Crystal, Method, Volume [Å³/atom], experiment
hcp Hf, B3LYP, 23.1, volume = 22.35 Å³/atom (diffraction)